* In2SbAs (P1): PET-OMat-S (machine-learned potential) average volume per atom 33 Å³/atom
* Gd2GaAlO6 (R-3): DFT (PBE) average volume per atom 11 Å³/atom
* PtHgIn (P3m1): r2SCAN meta-GGA average volume per atom 22 Å³/atom
* As3Se2S (P-3m1): DFT (PBEsol) average volume per atom 20 Å³/atom
* MnMoN2 (P-6m2), at 6 GPa: SevenNet-l3i5 (machine-learned potential) average volume per atom 9 Å³/atom
* LiCaGaAs2 (P3m1), (0001) in-plane biaxial strain of -3.6%: SevenNet-l3i5+D3(BJ) (machine-learned potential) average volume per atom 20 Å³/atom
* In2PSb (P3m1), P3m1 chemical order, 12% hetero-pairs: PET-OMat-S (machine-learned potential) average volume per atom 31 Å³/atom
* MgZn2O3 (P3m1): DFT-LDA average volume per atom 11 Å³/atom
* Mn3Fe2Ni (Pmm2): MEAM (force field) average volume per atom 12 Å³/atom
* HgMgS2 (P3m1): SevenNet-l3i5 (machine-learned potential) average volume per atom 25 Å³/atom
* Lu3ZrTe4 (Pm-3m): DFT (PBEsol) average volume per atom 26 Å³/atom
* Zn2GaIn3O8 (R-3m), -2.4% biaxial strain in the (0001) plane: PET-OMat-S (machine-learned potential) average volume per atom 12 Å³/atom
* Ge3C (P3m1): GFN1-xTB (tight binding) average volume per atom 18 Å³/atom
* HfZrTi2Si4 (Pm), (001) in-plane biaxial strain of +1.2%: DFT (PBEsol) average volume per atom 16 Å³/atom
* TbYNi4 (F-43m), (001) in-plane biaxial strain of +1%: PET-OMat-S (machine-learned potential) average volume per atom 15 Å³/atom
* Al2Cu (I4/mmm), under uniaxial strain of -1% in the [100] direction: PET-MAD-S 1.6 (machine-learned potential) average volume per atom 14 Å³/atom [experiment: unstrained Al2Cu (I4/mcm): volume 14.96 Å³/atom (diffraction)]